Computed values

| Crystal | Space group | System | Method | Remark | Magnetic moment [μ_B/atom] | measured |
|---|---|---|---|---|---|---|
| Ti$_2$Cr$_2$AlN$_3$ | P6$_3$mc | - | optB88-vdW | - | 0.46 | - |
| CuCrS$_2$ | R$\bar{3}$m | ε_[0001] = -3%, uniaxial | PBEsol | - | 0.00 | - |
| Fe$_3$V$_2$Sn$_3$ | Ibam | - | PBE | - | 0.77 | - |
| ScVO$_2$Se$_2$ | P$\bar{6}$m2 | - | LDA | doubtful | 0.00 | - |
| FePtPdNi | R3m | -2% equibiaxial strain in (10$\bar{1}$0) | PBEsol | - | 0.99 | - |
| HfVCSi | R3m | - | r2SCAN | - | 0.22 | - |
| VFe | Pm$\bar{3}$m | - | PBEsol | - | 0.39 | saturation moment per atom = 0.41 μB (saturation magnetisation) |
| NaMnP$_3$O$_9$ | P$\bar{6}$c2 | - | r2SCAN | - | 0.00 | - |